When tin(II) sulfide in P21/m, no. 11 ((001) plane strained biaxially by -1%) is calculated with TASK, the computed E_gap is 0.67 eV. As measured, unstrained SnS (orthorhombic (GeS-type, Pnma)) has a band gap of 1.09 eV (single crystal, 300 K, optical absorption).

We ran PBEsol+DMFT on V2IrNi2Si4 in P3m1 (+1% uniaxial strain along [0001]) and found that its maximum long-time d-shell magnetic moment in the paramagnetic phase is 0.788 Bohr magnetons, its largest equal-time local magnetic moment of any d shell is 2.092 Bohr magnetons and its m*/m_band is 1.584.

We ran HSE on Ac2BiK2Li4Sb3 in Cm, no. 8 and found that its density ρ is 5.097 g/cm^3, its mean NN distance is 3.028 Å, its unit cell dimension a is 20.12 Å, its length of lattice vector b is 4.830 Å, its cell length c is 8.361 Å and its β angle of the conventional unit cell is 114.5 deg.

When O2Sc2Se in Immm, no. 71 is calculated with HSE (remark: doubtful: it includes the strain energy of another functional's geometry), the formation enthalpy is -3.18 eV/atom.

We ran PET-OMat-S (machine-learned potential) on AuNiPd2Sn2 in P3m1, no. 156 and found that its minimum optical phonon frequency ω_min at the Γ point (imaginary modes negative) is 47.39 cm⁻¹.

We ran MN15-L on NbRu3O8 in C2/m and found that its density of states within about 0.4 eV of the Fermi energy is 0.604 states/eV per atom.

We ran r²SCAN on Cr2Mo5 in C2/m and found that its formation enthalpy is 0.14 eV/atom.

We ran r²SCAN on ZnTa2O6 in P42/mnm and found that its unit cell dimension a is 4.746 Å, its cell length c is 9.209 Å, its density ρ is 8.378 g/cm^3, its mean NN distance is 1.996 Å, its shortest center-to-vertex distance in the O coordination polyhedron is 1.979 Å and its longest O bond length in the first coordination shell is 2.130 Å.